Calculated properties

DFT (LDA) gives rhombohedral AlBa2Cu (R3m, No. 160) a cell volume per atom of 34.8 A^3/atom. DFT-PBEsol gives triclinic SScSe3TlZn (P1, No. 1) (remark: without LO-TO splitting) an ω_max(Γ) of 339 cm⁻¹. In the lab, La2O9SiTi2 (C2/m) shows a = 17.029, b = 5.742, c = 7.631 Å (diffraction structure determination, on the paper's own axes). DFT-HSE06 predicts that monoclinic La2O9SiTi2 (C2/m, No. 12) has a lattice parameter along the a axis of 16.96 Å, a lattice constant b of 5.736 Å, a unit-cell edge length c of 7.667 Å, a mass per unit volume of 5.210 g/cc, an average distance from each atom to its closest neighbor of 1.854 Å and an interaxial angle β in the conventional cell of 111.2 °. r²SCAN+SOC gives tetragonal PdPt6Ti (P4/mmm, No. 123) (at 10 GPa) a DOS within ~0.2 eV of E_F of 0.856 states/eV per atom.